First-principles data

According to hybrid DFT (HSE06), LiCu3Sn2O6 (No. 12) has a computed band gap of 2.03 eV. In experiments on LiCu3Sn2O6 (C2/c), the band gap is 2.2 eV (powder, diffuse reflectance at room temperature).

According to hybrid DFT (HSE06), Pb2ZrO6 (No. 136) has a computed band gap of 2.24 eV.

According to hybrid DFT (HSE06), Ac4TeS5 (No. 9) has a computed band gap of 2.88 eV.

At the hybrid DFT (HSE06) level, AgTaS3 (Cmcm) shows a computed band gap of 0.39 eV.

According to hybrid DFT (HSE06), Sc3CNCl2 (R3m) has a computed band gap of 1.18 eV.

According to DFT (PBEsol), Au2Ti7N6 (No. 164) has a computed band gap of 0.00 eV.

According to hybrid DFT (HSE06), Ca4Ga7AlO16 (Pm) has a computed band gap of 5.25 eV.

According to DFT (r2SCAN), NaIrS2 (No. 164) has a computed band gap of 1.43 eV.

At the HSE06 with spin-orbit coupling level, Sn2TeS (No. 11) shows a computed band gap of 0.76 eV.

At the hybrid DFT (HSE06) level, Ba4La3H17 (No. 148) shows a computed band gap of 3.53 eV.

According to DFT (r2SCAN), Pt4Cu2ZnAl (No. 123) has a computed band gap of 0.00 eV.

At the hybrid DFT (HSE06) level, Ba4MgTeO8 (No. 65) shows a computed band gap of 3.93 eV.

At the evGW0 level, GaAl2P3 (No. 36) shows a computed band gap of 2.80 eV.

According to hybrid DFT (HSE06), ScCrO4 (I41/amd) has a computed band gap of 1.19 eV.

According to hybrid DFT (HSE06), Si4O5(BO3)2 (No. 1) has a computed band gap of 7.79 eV.

At the hybrid DFT (HSE06) level, K3Gd3O5NH (C2/m) shows a computed band gap of 4.11 eV.

According to hybrid DFT (HSE06), WBTe3 (No. 164) has a computed band gap of 1.37 eV.

According to DFT (r2SCAN), RuV(BO3)2 (No. 148) has a computed band gap of 0.11 eV.

According to hybrid DFT (HSE06), CaAlTaO5 (P21/c) has a computed band gap of 5.58 eV.

According to hybrid DFT (HSE06), Bi3O4Cl (No. 197) has a computed band gap of 3.50 eV. When Bi3O4Cl (C2/c) is measured, the optical gap is 2.79 eV (at an unstated temperature, on a powder).

At the hybrid DFT (HSE06) level, Bi2NiO4 (No. 14) shows a computed band gap of 3.11 eV.

At the DD-r2SCANH with spin-orbit coupling level, BaSrW2O8 (No. 82) shows a computed band gap of 7.63 eV.

According to DFT (r2SCAN), TbNiP (No. 194) (remark: 4f levels left out) has a computed band gap of 0.00 eV.

According to hybrid DFT (HSE06), Ag2GeTeS2 (Imm2) has a computed band gap of 0.98 eV.

According to hybrid DFT (HSE06), Ba2InBi2F (No. 19) has a computed band gap of 1.06 eV.

At the hybrid DFT (HSE06) level, BaYSnP3 (Cmcm) shows a computed band gap of 0.66 eV.

According to r2SCAN+rVV10, RbTl2BiSe3 (No. 198) has a computed band gap of 1.47 eV.

According to r2SCANh, La3Cu3Bi4 (No. 220) has a computed band gap of 0.72 eV.

At the r2SCAN+rVV10 level, Zr4Se7S (No. 156) shows a computed band gap of 0.64 eV.

At the DFT (r2SCAN) level, Ag4CdO5 (No. 87) shows a computed band gap of 0.00 eV.

According to G0W0 with spin-orbit coupling, Hg2CdZnS4 (I-42m) has a computed band gap of 1.40 eV.

According to hybrid DFT (HSE06), GaSn2Sb (No. 122) has a computed band gap of 0.00 eV.